{"compound": "C15 V2Zr", "space_group": "Fd-3m, cubic", "system": "-1% biaxial strain in the (110) plane", "method": "SCAN", "density of states within about 0.2 eV of the Fermi energy [states/eV per atom]": 1.890, "strain energy per atom [meV per atom]": -0.315, "average in-plane normal stress (+ tensile, − compressive) [GPa]": -0.279}
{"compound": "fcc Ir", "system": "at 4.5 GPa", "method": "vdW-DF-C09", "density of states within about 0.2 eV of the Fermi energy [states/eV per atom]": 0.906, "Fermi velocity averaged over the Fermi surface [10⁵ m/s]": 8.011, "direction-averaged ωp [eV]": 10.87, "directionally averaged resistivity–mean free path product [10⁻¹⁶ Ω m²]": 3.632, "experiment": "Ir (Fm-3m): product of resistivity and mean free path = 3.8 10⁻¹⁶ Ω m² (film, 295 K, by Fuchs' model, Fuchs-Sondheimer fit of resistivity against thickness)"}
{"compound": "Ti6GaBSb", "space_group": "P-6", "system": "at 4 GPa", "method": "LDA", "density of states within about 0.2 eV of the Fermi energy [states/eV per atom]": 0.652}
{"compound": "ordered Si1.5Ge0.5C", "space_group": "I-4m2, tetragonal", "method": "r2SCAN", "density of states within about 0.2 eV of the Fermi energy [states/eV per atom]": 0.188}
{"compound": "CoZn", "space_group": "P-6m2", "method": "r2SCAN", "density of states within about 0.2 eV of the Fermi energy [states/eV per atom]": 0.651, "Fermi velocity averaged over the Fermi surface [10⁵ m/s]": 4.207, "electron spin polarization in an energy window around EF [%]": -62.78, "maximum site-projected spin moment [Bohr magnetons]": 1.832}
{"compound": "CdSiP2", "space_group": "R3m, rhombohedral", "method": "rev-vdW-DF2", "density of states within about 0.2 eV of the Fermi energy [states/eV per atom]": 0.272, "Fermi velocity averaged over the Fermi surface [10⁵ m/s]": 3.412}
{"compound": "MnCoLuSi2", "space_group": "I-4m2, tetragonal", "method": "PBEsol", "density of states within about 0.2 eV of the Fermi energy [states/eV per atom]": 0.936, "electron spin polarization in an energy window around EF [%]": -56.33, "maximum site-projected spin moment [Bohr magnetons]": 1.124}
{"compound": "AlIn3N2Sb2", "space_group": "Cmm2, orthorhombic", "method": "revTPSS", "density of states within about 0.2 eV of the Fermi energy [states/eV per atom]": 0.267}
{"compound": "Ni2Pt5CoFe2", "space_group": "P4mm, tetragonal", "system": "+0.5% biaxial strain in the (100) plane", "method": "PBE", "density of states within about 0.2 eV of the Fermi energy [states/eV per atom]": 1.085, "electron spin polarization in an energy window around EF [%]": -50.69, "maximum site-projected spin moment [Bohr magnetons]": 2.976, "strain energy per atom [meV per atom]": 0.820, "average in-plane normal stress (+ tensile, − compressive) [GPa]": 1.976}
{"compound": "potarite (HgPd)", "method": "revPBE", "density of states within about 0.2 eV of the Fermi energy [states/eV per atom]": 0.256, "Fermi velocity averaged over the Fermi surface [10⁵ m/s]": 9.948}
{"compound": "Bi2Pb3", "space_group": "P-3m1, trigonal", "method": "PBE", "remark": "doubtful", "density of states within about 0.2 eV of the Fermi energy [states/eV per atom]": 0.393}
{"compound": "SnCuAu2", "space_group": "P2_1/m, monoclinic", "method": "r2SCAN+D3(BJ)", "density of states within about 0.2 eV of the Fermi energy [states/eV per atom]": 0.269}
{"compound": "1T-PdTe2", "system": "at 8 GPa", "method": "PBE", "density of states within about 0.2 eV of the Fermi energy [states/eV per atom]": 0.451, "Fermi velocity averaged over the Fermi surface [10⁵ m/s]": 7.222}
{"compound": "NbZr2TiSi4", "space_group": "Pmmm, orthorhombic", "method": "r2SCAN", "density of states within about 0.2 eV of the Fermi energy [states/eV per atom]": 0.482}
{"compound": "TlCu2Se2", "space_group": "I4/mmm, tetragonal", "method": "revTPSS", "density of states within about 0.2 eV of the Fermi energy [states/eV per atom]": 0.453}
{"compound": "NiCoSi4", "space_group": "P4/mmm, tetragonal", "system": "+2% biaxial strain in the (001) plane", "method": "r2SCAN+rVV10", "density of states within about 0.2 eV of the Fermi energy [states/eV per atom]": 0.171, "strain energy per atom [meV per atom]": 7.722, "average in-plane normal stress (+ tensile, − compressive) [GPa]": 4.669}
{"compound": "NbVC2", "space_group": "R-3m, rhombohedral", "method": "LAK", "density of states within about 0.2 eV of the Fermi energy [states/eV per atom]": 0.485}
{"compound": "PtFeB2", "space_group": "Imma, orthorhombic", "system": "on the lattice of FeNiB2", "method": "PBE", "density of states within about 0.2 eV of the Fermi energy [states/eV per atom]": 0.488, "electron spin polarization in an energy window around EF [%]": -35.18, "maximum site-projected spin moment [Bohr magnetons]": 0.519}
{"compound": "WO2", "space_group": "Fm-3m", "method": "LDA", "density of states within about 0.2 eV of the Fermi energy [states/eV per atom]": 1.374, "Fermi velocity averaged over the Fermi surface [10⁵ m/s]": 2.204, "total energy with respect to the P63/mmc structure [meV per atom]": 447.3}
{"compound": "MoCrN2", "space_group": "P-3m1, trigonal", "method": "r2SCAN", "density of states within about 0.2 eV of the Fermi energy [states/eV per atom]": 0.623}
{"compound": "AlB2", "space_group": "P6/mmm, hexagonal", "system": "+2.25% biaxial strain in the (10-10) plane", "method": "WC", "remark": "doubtful", "density of states within about 0.2 eV of the Fermi energy [states/eV per atom]": 0.132}
{"compound": "Co3Mn", "space_group": "R-3m, rhombohedral", "system": "-0.5% biaxial strain in the (0001) plane", "method": "PBEsol", "density of states within about 0.2 eV of the Fermi energy [states/eV per atom]": 1.277, "Fermi velocity averaged over the Fermi surface [10⁵ m/s]": 2.629, "electron spin polarization in an energy window around EF [%]": -38.59, "maximum site-projected spin moment [Bohr magnetons]": 2.599, "strain energy per atom [meV per atom]": 0.958, "average in-plane normal stress (+ tensile, − compressive) [GPa]": -2.340, "experiment": "unstrained Co0.75Mn0.25 (alloy, Fm-3m): ordered moment = 0.6 μB (for Co, average moment)"}
{"compound": "WTiSi2", "space_group": "Imm2", "system": "+1% uniaxial strain along [001]", "method": "PBE", "density of states within about 0.2 eV of the Fermi energy [states/eV per atom]": 0.368, "Fermi velocity averaged over the Fermi surface [10⁵ m/s]": 5.090}
{"compound": "Si7C", "space_group": "P-43m", "system": "+2% uniaxial strain along [001]", "method": "GFN1-xTB (tight binding)", "density of states within about 0.2 eV of the Fermi energy [states/eV per atom]": 0.145, "strain energy per atom [meV per atom]": 2.424, "σ_uniaxial (tensile > 0) [GPa]": 2.012}
{"compound": "PbB2CGe", "space_group": "Ima2, orthorhombic", "system": "at 12 GPa", "method": "PBEsol", "density of states within about 0.2 eV of the Fermi energy [states/eV per atom]": 0.148}
{"compound": "BaMgGa4", "space_group": "Pmmm", "method": "PBEsol", "density of states within about 0.2 eV of the Fermi energy [states/eV per atom]": 0.452}
{"compound": "TaHfVS6", "space_group": "P3m1, trigonal", "system": "on the lattice of VHfTaSe6", "method": "PBE+D3(BJ)", "density of states within about 0.2 eV of the Fermi energy [states/eV per atom]": 0.408, "electron spin polarization in an energy window around EF [%]": 48.64, "maximum site-projected spin moment [Bohr magnetons]": 1.183}
{"compound": "Sr2TiMoO6", "space_group": "I4/m", "system": "-4.5% uniaxial strain along [100], other dimensions held", "method": "PBE", "density of states within about 0.2 eV of the Fermi energy [states/eV per atom]": 0.331, "σ_uniaxial (tensile > 0) [GPa]": -14.05, "electron spin polarization in an energy window around EF [%]": 7.30}
{"compound": "L12 ScGa3", "space_group": "Pm-3m", "method": "LDA", "density of states within about 0.2 eV of the Fermi energy [states/eV per atom]": 0.402}
{"compound": "VWS2Se2", "space_group": "P3m1", "method": "PBE", "density of states within about 0.2 eV of the Fermi energy [states/eV per atom]": 0.232, "electron spin polarization in an energy window around EF [%]": -43.09, "maximum site-projected spin moment [Bohr magnetons]": 1.087}
{"compound": "Mo2W5", "space_group": "I4/mmm, tetragonal", "system": "+2.4% biaxial strain in the (001) plane", "method": "PBE", "density of states within about 0.2 eV of the Fermi energy [states/eV per atom]": 0.537, "strain energy per atom [meV per atom]": 29.97, "average in-plane normal stress (+ tensile, − compressive) [GPa]": 12.18}
{"compound": "Nb2Ru2CN3", "space_group": "I4/mmm, tetragonal", "system": "at 10 GPa", "method": "PBEsol", "density of states within about 0.2 eV of the Fermi energy [states/eV per atom]": 0.606}